First-principles data

Within GFN1-xTB (tight binding), GaAl2P3 (space group P3m1) is found to have an elastic stiffness constant C44 of 32.23 GPa.

Within DFT (PBEsol), WMo2N3 (space group P-6m2) (-2% axial strain in the [0001] direction) is found to have a D(E) averaged from about 0.4 eV below to about 0.4 eV above EF of 0.435 states/eV per atom, an E(ε) − E(0) of 9.013 meV atom⁻¹ and a uniaxial stress (+ tensile, − compressive) of -14.24 GPa.

Within DFT (LDA), Heusler MnFe2Si is found to have a D(E) averaged from about 0.2 eV below to about 0.2 eV above EF of 1.017 states/eV per atom, a ⟨vF⟩ of 1.326 10⁵ m/s, a near-EF spin polarization of 95.43 % and a maximum atom-resolved spin moment of 2.390 μ_B.

TiHfCN (space group P4/mmm) (-2.4% equibiaxial strain in (100)) was studied in DFT (r2SCAN), where its lattice parameter c equals 4.288 angstrom, its calculated density equals 9.809 g cm⁻³, its average nearest-neighbor distance equals 2.144 angstrom, its min. Hf–1NN distance equals 2.144 angstrom, its largest Hf–ligand distance in the first coordination shell equals 2.233 angstrom and its (100) out-of-plane strain equals 1.345 %.

Within DFT (r2SCAN), fluorite-type PtSn2 is found to have a formation enthalpy of -0.4 eV per atom.

ordered Cd0.5Hg0.5Te (space group P3m1) (+1% equibiaxial strain in (0001)) was studied in hybrid DFT (HSE06), where its calculated Eg^dir equals 0.362 eV.

Within DFT (LDA), ordered TiSe0.5S0.5 (space group Pmm2) (+3.6% equibiaxial strain in (010)) is found to have a largest S–ligand distance in the first coordination shell of 2.502 angstrom and a (010) out-of-plane strain of -2.275 %.

Within DFT (PBEsol), ScInSe3 (space group I-4m2) (-3% biaxial strain in the (001) plane) is found to have a calculated VBM–CBM gap of 0.0 eV.

Within MS2, Pb2ZrRuO6 (space group Amm2) (remark: doubtful: it includes the strain energy of another functional's geometry) is found to have a formation enthalpy of -1.9 eV per atom.

Li2CdSn (space group Fm-3m) was studied in DFT (r2SCAN), where its average volume per atom equals 19 Å³/atom.

Within TPSS, Zr2MoN3 (space group Immm) is found to have a D(E) averaged from about 0.2 eV below to about 0.2 eV above EF of 0.414 states/eV per atom.

TlGaPAs (space group Pmm2) (-1.5% equibiaxial strain in (001)) was studied in mBJ, where its calculated Eg^dir equals 0.253 eV.

Ge2BiGaTe5 (space group P3m1) (P3m1 order with 40% unlike pairs) was studied in optB86b-vdW (remark: doubtful: it includes the strain energy of another functional's geometry), where its energy relative to the P3m1 ordering with 20% unlike pairs equals 2.482 meV atom⁻¹.

Mg2CdZnO4 (space group P3m1) was studied in PET-OMat-S (machine-learned potential) (remark: without LO-TO splitting), where its top zone-centre optical mode equals 604 cm⁻¹.

W3MoS2Se6 (space group P3m1) was studied in GFN1-xTB (tight binding) (remark: doubtful: it relaxed to a cell whose proportions differ from the given one's by over 8%), where its calculated VBM–CBM gap equals 0.3 eV.

Within DFT (PBE), TaW3Si8 (space group Immm) (remark: doubtful: the average over energy may be far from the value at the Fermi level itself, and can even change the other way) is found to have a D(E) averaged from about 0.4 eV below to about 0.4 eV above EF of 0.238 states/eV per atom.

Within PET-OMat-S (machine-learned potential), ordered Ta0.5Nb0.5C (space group P-6m2) (+2% axial strain in the [11-20] direction) is found to have an average volume per atom of 13 Å³/atom.

MgZnSi2N4 (space group P21) (+1.6% strain along the [100] axis, no transverse cell relaxation) was studied in DFT (PBEsol) (remark: doubtful), where its directionally averaged hole effective mass (harmonic mean) equals 1.264 m₀.

willemite-II Si3N4 (space group I-43d) (pressure: 2 GPa) was studied in vdW-DF-cx, where its average volume per atom equals 10 Å³/atom. As measured, Si3N4 (P63/m) at ambient pressure has a volume of 10.40 Å³/atom (295 K, diffraction).

Within PBE+D3(BJ), AuInNCl (space group R3m) is found to have an average volume per atom of 18 Å³/atom.

C15 TiCo2 (space group Fd-3m) (+3% uniaxial strain along [001]) was studied in DFT (r2SCAN), where its electronic DOS g(EF) equals 1.435 states/eV per atom.

Within DFT (r2SCAN), ordered Sn1.5Ge1.5N4 (space group R-3m) is found to have an effective mass of electrons of 0.16 m₀.

W4MoCAs4 (space group P3m1) (-1.5% equibiaxial strain in (11-20)) was studied in PET-MAD-S 1.6 (machine-learned potential), where its E(ε) − E(0) equals 8.452 meV atom⁻¹ and its average of the two in-plane principal stresses (tension taken as positive) equals -6.010 GPa.

Ti3Mo5N8 (space group Pmm2) (+1.5% uniaxial strain along [001]) was studied in PET-MAD-S 1.6 (machine-learned potential), where its E(ε) − E(0) equals 2.230 meV atom⁻¹ and its uniaxial stress (+ tensile, − compressive) equals 5.007 GPa.

half-Heusler ScNiBi (space group F-43m) (-2.4% biaxial strain in the (001) plane, other dimensions held) was studied in DFT (PBE), where its lowest zone-centre optic mode frequency (negative when imaginary) equals 180.8 cm⁻¹.

Within GFN1-xTB (tight binding), WMoS2Se2 (space group P-6m2) is found to have an effective mass of electrons of 0.59 m₀.

Na8VP4 (space group Fd-3m) was studied in DFT (PBE), where its a-axis length equals 13.41 angstrom.

Within SevenNet-l3i5 (machine-learned potential), GeSiCSn (space group Pmn21) (-3% axial strain in the [100] direction) is found to have an E(ε) − E(0) of 7.406 meV atom⁻¹ and a uniaxial stress (+ tensile, − compressive) of -4.634 GPa.

Within DFT (r2SCAN), ZrTi2 (space group P6/mmm) ((0001) plane strained biaxially by +1.5%, remaining dimensions unchanged) is found to have a D(E) averaged from about 0.2 eV below to about 0.2 eV above EF of 0.942 states/eV per atom, a ⟨vF⟩ of 2.335 10⁵ m/s, an E(ε) − E(0) of 6.334 meV atom⁻¹ and an average of the two in-plane principal stresses (tension taken as positive) of 3.711 GPa.

Within DFT (PBE), Ag2In2AsF (space group P4mm) (pressure: 10 GPa) is found to have a calculated VBM–CBM gap of 0.0 eV.

Ga4Te3Se (space group P3m1) (+2% uniaxial strain along [0001]) was studied in PBE+D3(BJ), where its average volume per atom equals 29 Å³/atom.

Within DFT (PBE), Pr2VCrO6 (space group P4/mmm) is found to have a D(E) averaged from about 0.2 eV below to about 0.2 eV above EF of 1.826 states/eV per atom, a near-EF spin polarization of 95.83 % and a maximum atom-resolved spin moment of 2.580 μ_B.